Simulation summary

monoclinic In2Na2SiSe6 in Cc, No. 9; hybrid DFT (HSE06); theoretical bandgap: 2.68 eV
rhombohedral La7RbSb4Te4 in R-3m, No. 166; r2SCAN+rVV10; theoretical bandgap: 0.00 eV
monoclinic HgBiO2Cl in C2/m, No. 12; r2SCAN+D4; theoretical bandgap: 2.42 eV
CrVO4-type titanium orthosilicate; DFT (r2SCAN); theoretical bandgap: 2.08 eV
Ca3WO6 in R-3; DFT (r2SCAN); theoretical bandgap: 3.81 eV [experimental value: Ca3WO6 (P21/c): band gap 3.6 eV (powder, diffuse reflectance)]
orthorhombic GaInSb2 in Pna21, No. 33; hybrid DFT (HSE06); theoretical bandgap: 0.59 eV [experimental value: Ga0.5In0.5Sb (alloy, F-43m): band gap 0.43 eV]
beta-barium aluminum pentafluoride; DFT (r2SCAN); theoretical bandgap: 8.34 eV
rhombohedral trizinc tellurate (Zn3TeO6) in R-3, No. 148; G0W0 with spin-orbit coupling; theoretical bandgap: 3.82 eV